Computed values

Pt (10-10) (space group P63/mmc, hexagonal), t_film = 9.5 Å
functional: hybrid DFT (HSE06)
remark: doubtful: it includes the strain energy of another functional's geometry
surface formation energy: 1.3 J/m^2
lab value: Pt (Fm-3m): mean surface energy 2.49 J/m² (by extrapolating the liquid's surface tension to 0 K)

RhNiCuZn (110) (space group F-43m, cubic), t_film = 10.2 Å
functional: DFT (PBEsol)
remark: doubtful: the cells may be in different spin or electronic states, so their differences needn't come from the stated change
surface formation energy: 2.0 J/m^2

SrCa2Zn2 (100) (space group Cmmm, orthorhombic), t_film = 8.8 Å
functional: r2SCAN+SOC
remark: doubtful: it includes the strain energy of another functional's geometry
surface formation energy: 0.7 J/m^2

Y3ScIn4 (space group P4/mmm), (110) surface, 5.1 Å film
functional: DFT (PBEsol)
surface formation energy: 1.1 J/m^2